* MgIrZn [C2/m], neutral Zn-on-Mg antisite, 36-atom cell: r2SCAN DOS near EF (about ±0.4 eV) 0.516 states/eV per atom
* Cu3Sr2Se2O2 [I4/mmm], V_Se (q = 0), 36-atom cell: HISS (remark: doubtful: a missing or small moment may come from starting with too little spin, or none) DOS near EF (about ±0.4 eV) 0.134 states/eV per atom
* Ta3In2Se6 [C2], neutral In-on-Ta antisite (site 2 of 2), 33-atom cell: BEEF-vdW DOS near EF (about ±0.4 eV) 0.219 states/eV per atom
* SnGe9 [Cm], In_Ge (site 4 of 5), 1 in 27: LDA DOS near EF (about ±0.4 eV) 0.140 states/eV per atom
* InCu4Mn [P6_3mc]: PBEsol DOS near EF (about ±0.4 eV) 0.370 states/eV per atom, spin polarisation of the electronic states near the Fermi level -6.17 %, largest local magnetic moment (spin contribution) 3.948 Bohr magnetons [experiment: ordered moment = 4.5 μB (for Mn, at 22 K, by neutron diffraction)]
* Au3Cr [I4/mmm], V_Au (q = 0) (site 2 of 2), 32-atom cell: PBEsol DOS near EF (about ±0.4 eV) 0.370 states/eV per atom, net magnetic moment of the simulation cell (spin only) 0.000 Bohr magnetons, largest local magnetic moment (spin contribution) 3.642 Bohr magnetons
* GaMg3 [P-6m2], V_Ga (q = 0), 48-atom cell: HSE06 DOS near EF (about ±0.4 eV) 0.337 states/eV per atom
* WNbS2Se2 [Cm]: HSE06+D3(BJ) DOS near EF (about ±0.4 eV) 0.294 states/eV per atom